How well do first-principles methods describe Mg3Al2Si3O12 garnet?

Band gap
- calculated, PBE: 4.95 eV
- calculated, HSE06: 7.06 eV
- calculated, PBEsol: 5.03 eV
- calculated, revTPSS: 5.13 eV
- calculated, BLYP: 5.02 eV
- calculated, HSE06+D3: 7.29 eV
- calculated, r2SCAN0, on the r2SCAN structure: 8.33 eV
- calculated, PBE0: 7.83 eV
- calculated, r2SCAN: 6.04 eV
- calculated, mBJ, on the r2SCAN structure: 7.51 eV
- calculated, G0W0@PBE, on the r2SCAN structure: 8.23 eV
- calculated, TASK, on the r2SCAN structure: 7.66 eV
- calculated, LAK, on the r2SCAN structure: 6.34 eV
- calculated, LDA: 5.33 eV
- lab: 8.7 eV (pyrope, 300 K, normal-incidence specular reflectance)

Mean speed of sound
- calculated, r2SCAN: 5.71 km/s
- lab: 5.589 km/s (measured elastic constants)

Debye temperature
- calculated, r2SCAN: 805 K
- lab: 789 K (single crystal, from elastic constants, mean sound speed from measured single-crystal elastic constants)
- lab: 788 K (pyrope, 298 K, from elastic constants, from room-temperature elastic moduli)